Computed values

NbTi2N3 (I4/mmm, no. 139) was studied in LAK, where its volume equals 10.2 Å³/atom.

HfSi2O6 (C222, no. 21) (+4.5% [001]/[100] shear strain) was studied in PET-OMat-S (machine-learned potential), where its energy relative to the unstrained cell equals 1.534 meV/atom and its shear stress equals 0.918 GPa.

YScSi2O7 (C2, no. 5) was studied in mBJ, where its mean electron effective mass equals 3.14 m_e.

Within WC, CsKClI (P4/mmm, no. 123) (pressure: 2 GPa) is found to have a volume of 40.2 Å³/atom.

Within vdW-DF-C09, Ni6PtMn (P4/mmm, no. 123) (cell parameters taken from MnCoNi6) is found to have a density of states within about 0.2 eV of the Fermi level of 1.612 states/eV per atom, a spin polarisation near the Fermi level of -12.78 % and a largest spin moment on one atom of 2.732 μB.

m-ZrO2 (uniaxial [010] strain of +0.75%) was studied in DFT-PBEsol, where its longest distance from Zr to its first shell of neighbours equals 2.255 Å and its mean transverse strain equals -0.355 %.

Within DFT-PBE, NiTi2Si (I-4m2, no. 119) is found to have a density of states within about 0.2 eV of the Fermi level of 0.955 states/eV per atom and a mean Fermi velocity of 2.138 10⁵ m/s.

ordered Zr0.25Ti0.75O2 (Cmmm, no. 65) was studied in rigid-ion Morse (force field), where its volume equals 11.0 Å³/atom.

In the lab, NbTe4 (P4/mcc) shows a band gap of 0 eV (metallic, no gap). Within DFT-HSE06, NbTe4 (P4/mcc, no. 124) is found to have a theoretical band gap of 0.00 eV.

Within DFT-PBE, ZnSnPAs (Pmm2) is found to have a formation energy of -0.19 eV/atom.

Within DFT-PBEsol, ZrSnSr2O6 (Pmm2, no. 25) (remark: doubtful) is found to have a hole mass (harmonic mean over directions) of 1.348 m_e.

Within DFT-PBE, Al4P2AsSb (P-42m, no. 111) is found to have a volume of 23.7 Å³/atom.

TaTi2HfSi8 (Pm, no. 6) (pressure: 8 GPa) was studied in PET-MAD-S 1.6 (machine-learned potential), where its volume equals 14.0 Å³/atom.

ordered SnS0.5Se0.5 (R-3m, no. 166) ((10-10)-plane biaxial strain: -2%) was studied in PET-OMAD-S (machine-learned potential) (remark: without LO-TO splitting), where its highest zone-center phonon frequency equals 177 cm-1.

Within PET-OMat-S (machine-learned potential), Mn2STe (Pm) (+1.5% uniaxial strain along [100]) (remark: doubtful: it relaxed to a cell whose proportions differ from the given one's by over 8%) is found to have an energy relative to the unstrained cell of 0.420 meV/atom and a uniaxial stress, positive in tension of 0.350 GPa.

Within DFT-PBEsol, AlInSc2O6 (R3, no. 146) (pressure: 2 GPa) is found to have a static dielectric constant of 15.8.

Within DFT-PBE, TiPt2NiSi4 (Pm) (+0.75% uniaxial strain along [010]) is found to have a volume of 14.8 Å³/atom.

Within DFT (LDA), Zr3CN2 (P-3m1, no. 164) (remark: doubtful: it includes the strain energy of another functional's geometry) is found to have an energy relative to the C2/m order with 44% unlike pairs of 8.881 meV/atom.

TaCaO3 (Pm-3m, no. 221) (uniaxial [110] strain of +0.75%) was studied in DFT-PBEsol, where its density of states within about 0.2 eV of the Fermi level equals 0.226 states/eV per atom, its energy relative to the unstrained cell equals 0.180 meV/atom and its uniaxial stress, positive in tension equals 0.640 GPa.

In experiments on unstrained SiO2 (Fd-3m), the volume is 15.04 Å³/atom (diffraction). Within DFT-PBE, high cristobalite (SiO2) (uniaxial [111] strain of -1.2%) is found to have a volume of 17.2 Å³/atom.

NiFe9 (P-6m2) was studied in MACE-MPA-0 (machine-learned potential), where its shear modulus (Hill average) equals 53.75 GPa, its Young's modulus (Hill average) equals 127.4 GPa, its elastic constant C11 equals 178.9 GPa, its elastic constant C12 equals 64.84 GPa, its elastic constant C13 equals -10.72 GPa and its elastic constant C33 equals 173.4 GPa.

Within SevenNet-l3i5 (machine-learned potential), ZnMgSi2O6 (R3, no. 146) is found to have an elastic constant C44 of 58.39 GPa, a Poisson's ratio (Hill average) of 0.288, a longitudinal speed of sound in a polycrystal of 8.390 km/s, a transverse speed of sound in a polycrystal of 4.576 km/s and an elastic Debye temperature of 725.5 K.

AgScO2 (P6_3/mmc, no. 194) was studied in DFT-r2SCAN, where its volume equals 13.8 Å³/atom.

CaCu2O2 (I41/amd) was studied in DFT-PBE, where its volume equals 13.6 Å³/atom.